- SrAg2GaS4, (100) film, about 10 Å thick (on the ordered crystal's own axes), with O for the outermost S: hybrid DFT (HSE06) calculated electronic band gap 0.0 eV
- BaFe2H6 [P6/mmm], (10-11) slab, 12.3 Å film: HISS calculated electronic band gap 0.0 eV
- Ge9C [Cm], (010) surface, 5.8 Å film: DFT (PBEsol) calculated electronic band gap 0.0 eV
- Mo3RuCo2Si3 [P3m1], (11-20) surface, 3.9 Å film: hybrid DFT (HSE06) calculated electronic band gap 0.0 eV
- TaC [P-62m]: rSCAN calculated electronic band gap 0.0 eV
- SrZnO2 [Pna2_1], (100) slab, 9.4 Å film: hybrid DFT (HSE06) calculated electronic band gap 3.2 eV; vs experimental value: SrZnO2 (Pnma): band gap = 3.95 eV (nanostructure, optical absorption edge)
- Cs4PtO4, (010) slab, about 13 Å thick (on the ordered crystal's own axes), with Se for the outermost O: DFT (PBEsol) calculated electronic band gap 0.0 eV
- BaAu3Bi3 [P63/m], (0001) surface, 9.6 Å film: DFT (r2SCAN) calculated electronic band gap 0.0 eV
- BaNiCu2 [R-3m], (11-20) slab, 8.3 Å film: HISS calculated electronic band gap 0.0 eV
- Mg2ZrIr3 [Cmmm]: DFT (r2SCAN) calculated electronic band gap 0.0 eV
- HfVGe [P4/nmm], (001) slab, 21.6 Å film: DFT (r2SCAN) calculated electronic band gap 0.0 eV
- Sr2Pt2Sn [C2/c], (100) slab, 9.8 Å film: HISS calculated electronic band gap 0.0 eV